DFT results

- In3AlAs2Sb2 (Pmm2, no. 25): PET-MAD-S 1.6 (machine-learned potential) wavenumber of the lowest-lying optical phonon at the Brillouin zone centre (negative if imaginary) 38.48 cm⁻¹
- vanadyl phosphate (C2/c, no. 15): HSE06 ΔEf -2.29 eV/atom [measured: VPO5 (phase not stated): formation enthalpy -1658.5 kJ/mol (298 K)]
- WCo4Pd4 (Cm, no. 8): HSE06 density of electronic states g(E) within roughly 0.2 eV on either side of the Fermi level 0.369 states/eV per atom, near-EF spin polarization -16.63 %, maximum spin magnetic moment on a single atom 2.207 μB
- La2PtAs2 (P6_3/mmc, no. 194), -1.5% equibiaxial strain in (0001): r2SCAN density of electronic states g(E) within roughly 0.2 eV on either side of the Fermi level 0.219 states/eV per atom, E_strained − E_unstrained 7.551 meV atom⁻¹, average in-plane stress (tensile positive) -2.935 GPa
- delafossite silver gallium oxide (R-3m, no. 166), uniaxial [0001] strain of +1.6%, laterally clamped: HSE06 mean nearest-neighbor separation 2.039 Å, minimum first-shell distance around Ag 2.129 Å, maximum distance from Ag to its first-shell neighbors 2.129 Å
- Fe6IrSi (R-3m, no. 166), using the Fe6IrGa cell parameters: r2SCAN+rVV10 theoretical VBM–CBM gap 0.00 eV
- ScAg5As (P4/mmm, no. 123), -1% equibiaxial strain in (001): r2SCAN average volume per atom 19.2 Å3/atom
- zinc oxide, shear strain of +1.5% between the [11-20] and [1-100] directions: HSE06 theoretical VBM–CBM gap 2.45 eV [measured: unstrained ZnO (P63mc): band gap 3.2 eV (bulk)]
- SrCaMgPAs (Cmc2_1, no. 36), +1.2% equibiaxial strain in (100): PBEsol theoretical VBM–CBM gap 1.15 eV
- NaAuH2S2 (Pm, no. 6): r2SCAN D_calc 4.540 g/cc, mean nearest-neighbor separation 1.751 Å, length of lattice vector a 3.854 Å, unit-cell parameter b 4.390 Å, unit-cell parameter c 6.187 Å, β angle of the conventional unit cell 91.21 °
- Zr7TiSi8 (Cm): TM (remark: doubtful: it includes the strain energy of another functional's geometry) ΔEf -1.06 eV/atom
- AuCuO2 (R-3m): SCAN theoretical VBM–CBM gap 0.00 eV
- NbCoSi (P-62m): PBEsol average volume per atom 13.2 Å3/atom
- SnO2 (Pbca): LDA theoretical VBM–CBM gap 1.19 eV [measured: SnO2 (phase not stated): band gap 3.6 eV (bulk, approximate)]
- CeCoNiAs2 (P4/nmm, no. 129): r2SCAN (remark: doubtful) density of electronic states g(E) within roughly 0.2 eV on either side of the Fermi level 0.646 states/eV per atom
- Ti3Cu4 (I4/mmm, no. 139): SCAN (remark: doubtful: it includes the strain energy of another functional's geometry) ΔEf -0.18 eV/atom [measured: formation enthalpy -68 kJ/mol (calorimetry)]